Calculated properties

Q: What does DFT (r2SCAN) give for In3 Ti5 (Cmmm)?
A: The volume per atom is 18.6 Å3/atom.

Q: What does optPBE-vdW give for Ag2 Co1 Sn4 (C2/m)?
A: The volume per atom is 22.1 Å3/atom.

Q: What does DFT-PBEsol give for Hf3 N7 Ta4 (C2/m) (remark: without LO-TO splitting)?
A: The top zone-centre optical mode is 636 cm-1.

Task: estimate the r2SCAN+D3(BJ) result for C$_8$H$_{16}$N$_2$O$_8$S$_2$ (P$\bar{1}$).
Answer: lowest zone-centre optic mode frequency (negative when imaginary) 38.91 cm-1

Q: What does DD-r2SCANH give for C$_7$H$_5$F$_2$NO (P2$_1$) (pressurized to 6 GPa)?
A: The calculated E$_g$ is 5.59 eV.

Task: estimate the DFT-PBEsol result for Ba2 Ir1 O6 Sc1 (Fm$\bar{3}$m).
Answer: volume per atom 13.3 Å3/atom

Q: What does PET-MAD-S 1.6+D3(BJ) (machine-learned potential) give for Ag4CdHgSn2S4Se4 (P1) (at 2 GPa)?
A: The volume per atom is 24.5 Å3/atom.

Q: What does DFT-PBEsol give for Cd1 Mg2 Mn1 Se1 Te3 (Pm) (at the lattice parameters of Mg$_2$CdHgSeTe$_3$)?
A: The CBM effective mass is 0.13 m_0.

Task: estimate the DFT (LDA) result for Co2 Fe3 (P$\bar{3}$m1) ((0001)-plane biaxial strain: -4.5%).
Answer: net magnetization 2.11 μB/atom

Task: estimate the SevenNet-0+D3(BJ) (machine-learned potential) result for Ga2 I6 Sn1 (R3).
Answer: volume per atom 39.3 Å3/atom

Task: estimate the r2SCAN+rVV10 result for As2 Se1 Te2 (R$\bar{3}$m).
Answer: CBM effective mass 0.10 m_0

Task: estimate the DFT (LDA) result for Fe5Ge (P-3m1).
Answer: ΔH$_f$ -0.11 eV atom⁻¹

Q: What does DFT-PBEsol give for cubic Na3SbSe4 (I-43m) (at 4.5 GPa)?
A: The volume per atom is 22.0 Å3/atom.
When Na3SbSe4 (I-43m) at ambient pressure is measured, the volume is 26.38 Å³/atom (diffraction).

Task: estimate the DFT (LDA) result for ordered GaSe$_{0.25}$S$_{0.75}$ (Cm).
Answer: CBM effective mass 0.15 m_0

Q: What does LDA (VWN) give for Nb (Fd$\bar{3}$m) (remark: doubtful: it includes the strain energy of another functional's geometry)?
A: The ΔE vs. BCC is 192.8 meV per atom.

Q: What does PBEsol+D3 give for CO2 (P42/mnm) (at 2 GPa)?
A: The volume per atom is 12.1 Å3/atom.
Experimentally, CO2 (Pa-3) at ambient pressure has a volume of 14.82 Å³/atom (150 K, diffraction).

Q: What does DFT-PBEsol give for CsYCl2Br2 (R3m)?
A: The calculated direct band gap is 4.054 eV.

Task: estimate the hybrid DFT (HSE06) result for Pd6CoPtNi4 (Amm2).
Answer: density of electronic states g(E) within roughly 0.4 eV on either side of the Fermi level 0.395 states/eV per atom, spin polarisation near the Fermi level -44.91 % and largest atomic spin magnetic moment 2.444 μB

Task: estimate the DFT (r2SCAN) result for Fe5 Ge3 (I4/mcm).
Answer: ΔH$_f$ 0.06 eV atom⁻¹

Q: What does DFT (r2SCAN) give for Mg1 Ru2 Ta1 (Fm$\bar{3}$m)?
A: The D$_{calc}$ is 11.22 g cm⁻³, the ⟨d$_{NN}$⟩ is 2.695 Å, the lattice constant a is 6.224 Å and the mean distance between the ruthenium site and the 8 closest atoms is 2.695 Å.

Q: What does HSE06+D3(BJ) give for S1 Se3 Sn1 Ti1 (Cm) ((100)-plane biaxial strain: -1%)?
A: The calculated E$_g$ is 0.00 eV.

Task: estimate the r2SCAN+D3(BJ) result for 1T-HfS$_2$.
Answer: volume per atom 22.2 Å3/atom

Task: estimate the DFT (r2SCAN) result for ordered CuCo$_2$Sn$_{0.75}$Si$_{0.25}$ (R$\bar{3}$m) (remark: doubtful).
Answer: volume per atom 12.4 Å3/atom

Q: What does r2SCAN+SOC give for Ti2V4Pd3 (Fmm2) (+1.5% shear strain between [010] and [001])?
A: The density of electronic states g(E) within roughly 0.2 eV on either side of the Fermi level is 1.269 states/eV per atom.

Q: What does HSE06+D3 give for C$_{12}$H$_{10}$S$_2$ (P2$_1$/c)?
A: The calculated direct band gap is 3.007 eV.

Task: estimate the hybrid DFT (HSE06) result for zircon-type ScVO$_4$ (I4$_1$/amd) (uniaxial [001] strain of -3.6%, laterally clamped).
Answer: onset of the high-absorption region (α ≥ 10/μm) 5.380 eV, optical reflectance for 589 nm light 12.98 %, index of refraction n for 589 nm light 2.127, k at 589 nm 0.000, index of refraction n for 193 nm light 2.621 and k at 193 nm 0.968

Task: estimate the DFT-PBEsol result for Ge1 Ni1 O3 (Cmcm).
Answer: density of electronic states g(E) within roughly 0.2 eV on either side of the Fermi level 0.087 states/eV per atom, spin polarisation near the Fermi level -99.99 % and largest atomic spin magnetic moment 1.530 μB

Task: estimate the mBEEF result for Br5 Rb2 V1 (I4mm) (uniaxial strain ∥ [001]: -2.4%) (remark: doubtful: the average over energy may be far from the value at the Fermi level itself, and can even change the other way).
Answer: density of electronic states g(E) within roughly 0.2 eV on either side of the Fermi level 0.696 states/eV per atom

Task: estimate the DFT-PBEsol result for Hg4 Pb1 Se4 Te1 (Imm2).
Answer: ΔH$_f$ -0.17 eV atom⁻¹

Task: estimate the DFT-PBEsol result for As2 Ca1 O4 (I4/mmm).
Answer: hole effective mass m$_h$* harmonically averaged over directions 0.461 m_0

Task: estimate the PBEsol+D3 result for H1 I1 Na2 (P4/mmm).
Answer: ΔH$_f$ -0.71 eV atom⁻¹

Q: What does HISS give for Mg1 Pt9 Zr2 (P4/mmm)?
A: The calculated E$_g$ is 0.00 eV.